Computed values

Task: estimate the HSEsol result for orthorhombic copper cobalt tin selenide [#42] (at 3 GPa).
Answer: maximum atom-resolved spin moment 2.341 μB

Q: What does SevenNet-0 (machine-learned potential) give for tetragonal Co$_{4}$NiAl$_{5}$ [#83] (remark: without LO-TO splitting)?
A: The ω$_{max}$(Γ) is 336 1/cm.

Q: What does PW91+SOC give for monoclinic TaNb$_{3}$Se$_{6}$ [#6] (+1% biaxial strain in the (001) plane)?
A: The density of electronic states g(E) within roughly 0.2 eV on either side of the Fermi level is 0.435 states/eV per atom.

Q: What does PBE give for delta-TiH2 [Fm-3m] (remark: without LO-TO splitting)?
A: The ω$_{max}$(Γ) is 1286 1/cm.

Task: estimate the LDA result for orthorhombic W$_{2}$SSe$_{3}$ [#25].
Answer: calculated energy gap 0.85 eV

Q: What does PBE give for tetragonal Zr$_{2}$NTe [#123]?
A: The crystal density is 6.882 g/cm3, the mean NN distance is 2.693 Å, the lattice parameter along the a axis is 3.810 Å, the cell parameter along the c axis is 5.386 Å and the mean distance d$_{avg}$ of the 6 nearest atoms from the Te site is 2.694 Å.

Task: estimate the PBE result for InGa2Al2As5 [Cm].
Answer: directionally averaged hole effective mass (harmonic mean) 0.102 m0

Task: estimate the GFN1-xTB (tight binding) result for tetragonal Al$_{4}$PSbAs$_{2}$ [#82] (+1.6% biaxial strain in the (110) plane).
Answer: E$_{strain}$ 4.397 meV per atom and avg. in-plane stress (+ = tension) 1.948 GPa

Task: estimate the PBEsol result for orthorhombic Pb$_{2}$HfTiO$_{6}$ [#25] (+1% biaxial strain in the (100) plane, other dimensions held).
Answer: mean NN distance 2.045 Å, shortest Pb–neighbor distance in the first coordination shell 2.489 Å and d$_{max}$ from Pb to its first coordination shell 2.910 Å

Q: What does PBE give for tetragonal AlTiTaO$_{6}$ [#102]?
A: The directionally averaged hole effective mass (harmonic mean) is 2.018 m0.

Task: estimate the HSEsol result for a 2D sheet of HfTi$_{2}$Se$_{6}$ (+1.2% uniaxial strain in its plane, at right angles to a shortest lattice vector) (remark: doubtful: the step to a band edge, which was taken from another method's bands, may not hold here).
Answer: calculated energy gap 0.21 eV

Q: What does PBEsol give for tetragonal Fe$_{4}$CoNi$_{3}$ [#99]?
A: The net spin moment is 1.64 Bohr magnetons per atom.

Q: What does PBEsol give for cubic Ni$_{7}$Ru [#225] (remark: without LO-TO splitting)?
A: The ω$_{max}$(Γ) is 307 1/cm.

Q: What does PET-OMat-S (machine-learned potential) give for tetragonal Pt$_{8}$PI [#81] (remark: doubtful: it relaxed to a cell whose proportions differ from the given one's by over 8%)?
A: The cell volume per atom is 16.8 Å^3/atom.

Task: estimate the MACE-MPA-0 (machine-learned potential) result for tetragonal CaCdO$_{2}$ [#123].
Answer: cell volume per atom 14.6 Å^3/atom

Q: What does LDA give for orthorhombic Ga$_{4}$P$_{3}$As [#25]?
A: The directionally averaged hole effective mass (harmonic mean) is 0.180 m0.

Q: What does LDA give for ordered ZnTe0.25S0.25Se0.5 [P3m1] (+1% biaxial strain in the (0001) plane)?
A: The electron effective mass m* is 0.11 m0.

Q: What does GW (G0W0 from PBE) give for SbRb3 [Fm-3m] (on the lattice of SbK3)?
A: The calculated E$_{g}$ (direct) is 2.033 eV.
In experiments on unstrained SbRb3 (β, Fm-3m), the band gap is 1.0 eV.

Q: What does PET-OMat-S (machine-learned potential) give for orthorhombic GaAl$_{3}$ [#65]?
A: The Hill-averaged shear modulus G$_{H}$ is 15.53 GPa, the modulus of elasticity (Hill average) is 43.12 GPa, the Poisson's ratio (Voigt–Reuss–Hill average) is 0.389, the longitudinal wave velocity of the polycrystalline aggregate is 4.796 km/s, the polycrystalline transverse sound velocity is 2.046 km/s and the Debye temperature (elastic) is 268.5 K.

Q: What does PBEsol give for orthorhombic BaCoOSe [#63] (+1.2% biaxial strain in the (001) plane)?
A: The d$_{max}$ from Se to its first coordination shell is 2.419 Å and the out-of-plane strain normal to (001) is -0.331 %.

Q: What does HSE06 give for trigonal CdZnSe$_{2}$ [#156]?
A: The calculated energy gap is 1.79 eV.
In experiments on CdZnSe2 (alloy, F-43m), the band gap is 2.1 eV (experimental value quoted from Adachi's 2009 compilation).

Task: estimate the SCAN result for rock salt lanthanum monoxide [#225].
Answer: cell volume per atom 16.9 Å^3/atom

Task: estimate the PET-OMAD-S+D3(BJ) (machine-learned potential) result for trigonal K$_{2}$Sn$_{2}$AsSb [#156] (-2% uniaxial strain along [1-100]).
Answer: E$_{strain}$ 1.444 meV per atom and stress along the uniaxial loading direction (positive for tension) -0.737 GPa

Q: What does PBE give for tetragonal BaCaHf$_{2}$O$_{6}$ [#99]?
A: The directionally averaged hole effective mass (harmonic mean) is 1.775 m0.

Q: What does r²SCAN+D3(BJ) give for MoO2 [P-3m1]?
A: The cell volume per atom is 11.5 Å^3/atom.
In experiments on MoO2 (P21/c), the volume is 10.96 Å³/atom (diffraction).

Q: What does MACE-MPA-0+D3(BJ) (machine-learned potential) give for rhombohedral Sb2SSeTe [R3m]?
A: The cell volume per atom is 26.6 Å^3/atom.

Q: What does MACE-MPA-0 (machine-learned potential) give for tetragonal Ni$_{2}$PtCuAl$_{2}$ [#115]?
A: The cell volume per atom is 15.6 Å^3/atom.

Task: estimate the PBE result for FeSi-type ruthenium monosilicide [#198].
Answer: cell volume per atom 13.3 Å^3/atom

Q: What does PBEsol give for hexagonal hafnium nitride [#194]?
A: The density of electronic states g(E) within roughly 0.2 eV on either side of the Fermi level is 0.373 states/eV per atom.

Task: estimate the PBEsol result for orthorhombic FeCoPdNi [#47] (+3% biaxial strain in the (100) plane).
Answer: lattice parameter along the a axis 3.427 Å, b-axis length 3.688 Å, cell parameter along the c axis 3.802 Å, crystal density 9.672 g/cm3, mean NN distance 2.517 Å and shortest Ni–neighbor distance in the first coordination shell 2.517 Å

Q: What does PBE give for rhombohedral PbSnCl$_{4}$ [#166]?
A: The lattice parameter along the a axis is 4.963 Å, the cell parameter along the c axis is 24.30 Å, the crystal density is 4.496 g/cm3, the mean NN distance is 3.023 Å, the shortest Sn–neighbor distance in the first coordination shell is 3.010 Å and the d$_{max}$ from Sn to its first coordination shell is 3.030 Å.

Q: What does r²SCAN+D3(BJ) give for monoclinic Sr$_{2}$ScTaO$_{6}$ [#15] (+1.5% biaxial strain in the (001) plane, other dimensions held)?
A: The E$_{strain}$ is 6.997 meV per atom and the avg. in-plane stress (+ = tension) is 5.654 GPa.